Calculated properties

- W3GeO8 in Pmmm: PET-MAD-S 1.6 (machine-learned potential) incompressibility 267 GPa
- ordered Sn0.75Ge0.25Se, sheet: r2SCAN+rVV10 (remark: doubtful) electron affinity 3.55 eV
- HfNbO8TaTi in Cmm2: PBE average volume per atom 12.0 Å^3/atom
- Co4NiSi10 in C2/m, +1.6% strain along [001], no Poisson relaxation: GFN1-xTB (tight binding) ΔE vs. the undeformed cell 2.160 meV atom⁻¹, uniaxial tensile stress (negative in compression) 2.800 GPa
- Sc3BPb in Pm-3m: SevenNet-0 (machine-learned potential) average volume per atom 20.6 Å^3/atom [measured: volume = 19.75 Å³/atom (diffraction)]
- ordered Ga0.5Al0.5As in P3m1, +1.2% (0001) biaxial strain: GW (G0W0@PBEsol) theoretical lowest direct bandgap 1.508 eV
- SnZnS2 in Pm, +1% uniaxial strain along [100]: rVV10 average volume per atom 26.1 Å^3/atom
- LiNbSO in Pmm2: MACE-MPA-0 (machine-learned potential) (remark: without LO-TO splitting) highest phonon wavenumber at q = 0 (without LO–TO splitting) 414 cm^-1
- FeLaO6Ti2 in I-42m: PBEsol mass per unit volume 5.825 g cm⁻³, ⟨d_NN⟩ 2.034 Å, a 5.336 Å, length of lattice vector c 7.739 Å, ⟨d⟩ from the Ti site to its 6 NNs 1.960 Å
- AsCdK4P in R3m: PBEsol (remark: without LO-TO splitting) highest phonon wavenumber at q = 0 (without LO–TO splitting) 334 cm^-1
- GeSc4Te7 in P-3m1: rev-vdW-DF2 average volume per atom 29.3 Å^3/atom
- Mo2Nb2S7Se in P3m1: GFN1-xTB (tight binding) N(E) within ~0.4 eV of E_F 0.483 states/eV per atom
- As2In4NP in R3m: PET-OMat-S (machine-learned potential) isotropic shear modulus μ (Hill approximation) 26.41 GPa, VRH Young's modulus 68.80 GPa, elastic tensor component C11 92.90 GPa, elastic tensor component C12 39.32 GPa, elastic tensor component C13 35.15 GPa, elastic tensor component C33 119.4 GPa
- Cl3Cr in R-3, in the unit cell of CrBr3: r2SCAN+rVV10 magnetization M 0.75 μ_B/atom [measured: unstrained Cl3Cr (rhombohedral low-temperature phase, R-3): saturation moment per atom = 0.75 μB (in a saturating field, 2 K, magnetization)]
- O6Pb2SbV in Pmm2: PBEsol average volume per atom 13.2 Å^3/atom
- NZr in P-6m2: LAK average volume per atom 12.7 Å^3/atom [measured: NZr (Fm-3m): volume = 11.99 Å³/atom (diffraction)]
- Ni2PdPt in C2/m, -1% (001) biaxial strain: EAM (force field) ΔE vs. the undeformed cell 1.708 meV atom⁻¹, average in-plane stress (σ_xx + σ_yy)/2 (tensile > 0) -2.172 GPa
- HfTiVN3 in P3m1, +0.8% biaxial strain in the (11-20) plane: PBE (remark: doubtful) ε_zz (z normal to the (11-20) plane) -0.552 %
- antiperovskite Cu3NPd: SevenNet-0 (machine-learned potential) isotropic shear modulus μ (Hill approximation) 35.64 GPa, VRH Young's modulus 98.57 GPa, elastic tensor component C11 204.5 GPa, elastic tensor component C12 108.0 GPa, elastic tensor component C44 29.07 GPa
- zinc-blende SiGe in F-43m: LDA energy relative to the Pmma ordering 7.812 meV atom⁻¹
- Mn2Os2O7 in Fd-3m: r2SCAN maximum spin magnetic moment on a single atom 4.530 Bohr magnetons
- Al2CoCu2 in R3m, +2% equibiaxial strain in (0001), other strain components zero: EAM (force field) ΔE vs. the undeformed cell 6.615 meV atom⁻¹, average in-plane stress (σ_xx + σ_yy)/2 (tensile > 0) 3.888 GPa
- MgSe2Sr in R-3m, -0.75% (0001) biaxial strain: PBEsol a 4.094 Å, length of lattice vector c 20.28 Å, mass per unit volume 4.567 g cm⁻³, ⟨d_NN⟩ 2.847 Å, minimum first-shell coordination distance d_min of Mg 2.782 Å, largest Mg–ligand distance in the first coordination shell 2.782 Å
- Cs4CdAsP in R3m: r2SCAN hole eff. mass (directional harmonic avg.) 1.354 m₀
- Ti5Pt3Si8 in Pm: PET-OMAD-S (machine-learned potential) lowest zone-center optical phonon frequency (negative if imaginary) 52.74 cm^-1
- Mg4O8PbSi in F-43m: optB88-vdW incompressibility 134 GPa
- MoS8VW2 in Pmm2: r2SCAN (remark: doubtful: it includes the strain energy of another functional's geometry) E_f -0.93 eV atom⁻¹
- Hf3Se10V2 in P-3m1: LDA (remark: doubtful: it includes the strain energy of another functional's geometry) E_f -1.02 eV atom⁻¹
- SnCd2ZnO4 in P3m1: MACE-MPA-0 (machine-learned potential) lowest zone-center optical phonon frequency (negative if imaginary) 10.26 cm^-1
- CuFe4Ni2 in R-3m: PBE N(E) within ~0.2 eV of E_F 1.022 states/eV per atom, spin polarization P close to the Fermi level -66.70 %, maximum spin magnetic moment on a single atom 2.734 Bohr magnetons
- YInF6 in P4/mmm, -1.5% biaxial strain in the (110) plane: PBEsol ΔE vs. the undeformed cell 3.668 meV atom⁻¹, average in-plane stress (σ_xx + σ_yy)/2 (tensile > 0) -2.099 GPa
- GaS, sheet: PBE+D3 lowest zone-center optical phonon frequency (negative if imaginary) 68.96 cm^-1